Computed values

LiZnAuSn intermetallic (F-43m) / DFT-LDA / formation energy: -0.3 eV per atom
CsCl-type SiRu / AM05+SOC / density of states within about 0.2 eV of the Fermi level: 0.113 states/eV per atom
SrPbTi2O6 (P4/mmm), +0.75% biaxial strain in the (001) plane / GGA-PBEsol / lowest optical phonon at the zone centre (negative if imaginary): -156.6 cm⁻¹
IrCo intermetallic (R-3m) / GGA-PBE / density of states within about 0.4 eV of the Fermi level: 1.304 states/eV per atom / largest spin moment on one atom: 1.590 μB
Cs2SiCl2F4 (I4/mmm), -0.5% biaxial strain in the (110) plane / GGA-PBEsol / hole mass (harmonic mean over directions): 2.008 m_e / energy relative to the unstrained cell: 0.212 meV/atom / mean in-plane stress, positive in tension: -0.088 GPa
CoAuSn8 intermetallic (C222) / GGA-PBEsol / volume: 23 Å³ per atom
Ni (I4/mmm) / GGA-PBE / density: 8.935 g/cm³ / mean distance to the nearest neighbour: 2.427 Å / lattice constant a: 2.911 Å / lattice constant c: 2.574 Å / mean distance from the Ni site to its 14 nearest neighbours: 2.587 Å [lab value: Ni (Fm-3m): density 8.9 g/cm³ (fibre)]
cubic AlAs, -1% uniaxial strain along [111] / r2SCAN+D4 / volume: 23 Å³ per atom [lab value: unstrained AlAs (F-43m): volume 22.67 Å³/atom (diffraction)]
AlB2-type NbB2 (P6/mmm), +2.4% biaxial strain in the (0001) plane, other dimensions held / optB88-vdW (remark: without LO-TO splitting) / highest zone-center phonon frequency: 676 cm⁻¹
zirconium palladium germanide ZrPdGe2 (Pmc2_1) / PET-OMat-S (machine-learned potential) / bulk modulus: 113 GPa
lead selenide PbSe, free-standing 2D crystal, +2.4% biaxial strain in its plane / GGA-PBE / hole mass (harmonic mean over directions): 0.159 m_e / energy relative to the unstrained cell: 11.19 meV/atom / mean in-plane stress, positive in tension: 1.481 N/m
Pb3ZrNb2O9 (Cmmm) / r²SCAN / density: 8.421 g/cm³ / mean distance to the nearest neighbour: 2.197 Å / lattice constant a: 5.806 Å / lattice constant b: 17.31 Å / lattice constant c: 4.092 Å / mean distance from the Nb site to its 6 nearest neighbours: 2.029 Å
NiPtCd2Al8 intermetallic (P2/m) / DFT-LDA / calculated band gap: 0.0 eV
indium gallium phosphide InGa2P3 (I-4m2) / PET-OMat-S (machine-learned potential) / elastic constant C44: 52.54 GPa / Poisson's ratio (Hill average): 0.256 / Vickers hardness (empirical estimate): 6.108 GPa / longitudinal speed of sound in a polycrystal: 5.391 km/s / transverse speed of sound in a polycrystal: 3.087 km/s / elastic Debye temperature: 360.9 K
lithium chromium sulfide LiCrS2 (P-3m1) / DFT-LDA / volume: 15 Å³ per atom [lab value: volume 15.57 Å³/atom (diffraction)]
TaCuAl intermetallic (Amm2), at 4 GPa / EAM (force field) / volume: 15 Å³ per atom